First-principles data

## NiCo2CuAl2 in P-4m2
LDA results
theoretical band gap: 0.00 eV

## La2MnSiO6 in P-1
PBE results
remark: not the ground state
largest spin moment on one atom: 4.042 μB

## Ta2Nb2TiWN6 in P-6
PET-OMat-S (machine-learned potential) results
volume: 11.3 Å³/atom

## Pb2HfZrO6 in I4mm, ε_biax = +2% in the (110) plane
r2SCAN results
electron effective mass: 0.34 m_e

## SnSi7 in Pm
r2SCAN results
volume: 21.7 Å³/atom

## Li2Nb4O11 in C2/m, at a pressure of 9 GPa
PBE+D3(BJ) results
longest distance from Nb to its first shell of neighbours: 2.069 Å
change in volume: -11.79 %

## V5B2Si in I4/mcm, under uniaxial strain of +2.4% in the [100] direction
r2SCAN results
lattice constant c: 10.65 Å
density: 5.612 g/cm³
mean distance to the nearest neighbour: 2.178 Å
shortest distance from Si to its first shell of neighbours: 2.460 Å
longest distance from Si to its first shell of neighbours: 2.662 Å
mean transverse strain: -0.441 %
experiment: unstrained V5B2Si (I4/mcm): a = 5.81, c = 10.79 Å (diffraction)

## PbTiO3 in Amm2, ε_biax = -2% in the (001) plane
PBE results
energy relative to the unstrained cell: 9.834 meV/atom
mean in-plane stress, positive in tension: -6.209 GPa

## pyrite-type GeO2, at a pressure of 8 GPa
PBE results
lattice constant a: 4.716 Å
density: 6.626 g/cm³
mean distance to the nearest neighbour: 1.927 Å
mean distance from the Ge site to its 6 nearest neighbours: 1.927 Å
experiment: GeO2 (amorphous) at ambient pressure: density 3.604 g/cm³

## rhombohedral Sb in R-3m
r2SCAN results
volume: 31.5 Å³/atom
experiment: volume 29.99 Å³/atom (78 K, diffraction)

## Zr3Mo2N5 in R-3m
PBEsol results
theoretical band gap: 0.00 eV

## Zn2STe in P3m1, -2.25% equibiaxial strain in (11-20), other strain components zero
PET-OMat-S (machine-learned potential) results
remark: without LO-TO splitting
highest zone-center phonon: 299 cm-1

## CaPd5 in P6/mmm, ε_biax = -0.8% in the (0001) plane
PBEsol results
remark: without LO-TO splitting
highest zone-center phonon: 294 cm-1

## PtS2 in P-3m1, +1.6% [1-100] uniaxial strain, lateral dimensions fixed
GFN1-xTB (tight binding) results
theoretical band gap: 0.00 eV
experiment: unstrained PtS2 (P-3m1): band gap 0.95 eV

## BaPbTi2O6 in Amm2, on the lattice of BaPbZr2O6
PBEsol results
mean distance to the nearest neighbour: 2.019 Å
mean distance from the Ti site to its 6 nearest neighbours: 2.105 Å

## Ni9Al2Ge in P-3m1
WC results
remark: doubtful: it includes the strain energy of another functional's geometry
formation energy: -0.40 eV/atom

## Ba2TiSnO6 in P4/mmm
PBE results
density: 6.456 g/cm³
mean distance to the nearest neighbour: 2.190 Å
lattice constant a: 4.109 Å
lattice constant c: 8.182 Å
mean distance from the Ba site to its 12 nearest neighbours: 2.902 Å

## SrBaZr2O6 in P4/mmm
SevenNet-0 (machine-learned potential) results
volume: 15.1 Å³/atom

## LiZn in R-3m, at a pressure of 3 GPa
PBEsol results
density of states within about 0.2 eV of the Fermi level: 0.319 states/eV per atom
mean Fermi velocity: 9.830 10⁵ m/s

## Ba3Zr2SnO9 in P4/mmm
PBE results
theoretical smallest direct gap: 2.626 eV

## B2 AgZn, under uniaxial strain of +1.5% in the [110] direction
PBE results
remark: doubtful: the k-mesh, or the interpolation on it, may be too coarse
volume: 16.2 Å³/atom
experiment: unstrained AgZn (Pm-3m): volume 15.72 Å³/atom (diffraction)

## ScAlO3 in C2/m, ε_biax = +3% in the (001) plane
PET-OMat-S (machine-learned potential) results
energy relative to the unstrained cell: 19.94 meV/atom
mean in-plane stress, positive in tension: 8.802 GPa

## cubic InN
GFN1-xTB (tight binding) results
shear modulus (Hill average): 30.86 GPa
Young's modulus (Hill average): 81.72 GPa
elastic constant C11: 110.5 GPa
elastic constant C12: 60.89 GPa
elastic constant C44: 35.73 GPa

## Sc2GeSb2Se7 in P-3m1, +1.5% biaxial strain in the (0001) plane
HSE06 results
theoretical smallest direct gap: 0.777 eV